First-principles data

formula  space group  system  method  remark  result  lab value
ThCr2Si2-type Ni2BaAs2  -  at 8 GPa  DFT (PBEsol)  -  volume 17.7 Å^3/atom  -
NiPtRu2  P4/mmm, No. 123  in the Fe2PtNi lattice  DFT (PBEsol)  -  near-Fermi-level density of states (DOS, window half-width ≈ 0.2 eV) 1.437 states/eV per atom; Fermi-surface average of vF 3.381 10⁵ m/s; maximum local spin moment 0.000 μ_B  -
TaWS3Se  P3m1, No. 156  -  PBE+D3(BJ)  -  volume 18.7 Å^3/atom  -
RhFe3  R-3m, No. 166  -  MACE-MPA-0 (machine-learned potential)  -  volume 12.9 Å^3/atom  -
MoWN2  Pmm2, No. 25  -2% equibiaxial strain in (100)  DFT (PBEsol)  -  volume 9.8 Å^3/atom  -
ReMoS4  Cm, No. 8  -  PBE+D3(BJ)  -  volume 17.1 Å^3/atom  -
PbNi4V4Si3  P-43m, No. 215  -  MACE-MPA-0 (machine-learned potential)  -  E_form -0.13 eV/atom  -
Ca3AsF3  Pm-3m, No. 221  -  DFT (PBEsol)  -  incompressibility 47 GPa  -
CdSnO2  Cm, No. 8  ordering with Cm symmetry, 100% of pairs unlike  HSE06@PBE  -  computed band-gap energy 1.62 eV  -
B20 iron monosilicide  -  at 4 GPa  DFT (PBE)  -  volume 10.9 Å^3/atom  -
CdSnTe2  P4/mmm, No. 123  -  PBEsol+D3(BJ)  -  volume 27.5 Å^3/atom  -
PZT 50/50 (Pb2ZrTiO6)  P4/mmm, No. 123  -  DFT (PBEsol)  doubtful  mh* (harmonic average over directions) 0.454 mₑ  -
MgS2  P63/mmc  -  LDA (VWN)  -  computed Eg (direct) 0.870 eV  -
HfSn3O8  Cmmm  -1.5% biaxial strain in the (001) plane  DFT (PBE)  -  εs 15.0  -
SnCdSc2O6  P-6m2, No. 187  -  DFT (PBEsol)  -  lattice parameter along the a axis 3.528 Å; lattice parameter c 12.20 Å; density 5.264 g/cc; average nearest-neighbor distance 2.047 Å  -
GeBi2SeTe3  R3m, No. 160  -  r2SCAN meta-GGA  -  electron effective mass 0.17 mₑ  -
InAuCl4  C2/m, No. 12  at 1 GPa  PBE+D3(BJ)  -  longest Au bond length in the first coordination shell 2.677 Å  -
NiCoRu2  P4/mmm, No. 123  -  DFT-LDA  doubtful  lowest ω_opt(Γ) (< 0 if imaginary) 157.3 cm-1  -
HfTa3C2N2  P3m1  -2.4% uniaxial strain along [0001], other dimensions held  SevenNet-l3i5 (machine-learned potential)  -  elastic strain energy 10.88 meV atom⁻¹; uniaxial normal stress (compression negative) -12.63 GPa  -
lithium gallate (LiGaO2)  P4/mmm, No. 123  -  GW (G₀W₀@PBEsol)  -  computed band-gap energy 3.58 eV  LiGaO2 (Pna21): optical gap = 5.6 eV (at an unstated temperature, on a sample made by ion exchange)
CoHfSi4  Amm2, No. 38  -  DFT (PBE)  -  density 6.821 g/cc; average nearest-neighbor distance 2.467 Å; lattice parameter along the a axis 3.653 Å; b 3.580 Å; lattice parameter c 13.02 Å; avg. NN distance at the Co site (10 neighbors) 2.539 Å  -
B2 ZrRu  Pm-3m  at 12 GPa  DFT (PBEsol)  -  volume 16.0 Å^3/atom  ZrRu (Pm-3m) at ambient pressure: volume = 17.16 Å³/atom (diffraction)
InPdAu2  P4/mmm, No. 123  -2% equibiaxial strain in (001)  PET-MAD-S 1.6 (machine-learned potential)  without LO-TO splitting  highest phonon wavenumber at q = 0 (without LO–TO splitting) 168 cm-1  -
Ba2SbI  P4/mmm, No. 123  +1.6% equibiaxial strain in (001)  revPBE+D3(BJ)  -  lowest ω_opt(Γ) (< 0 if imaginary) 33.09 cm-1  -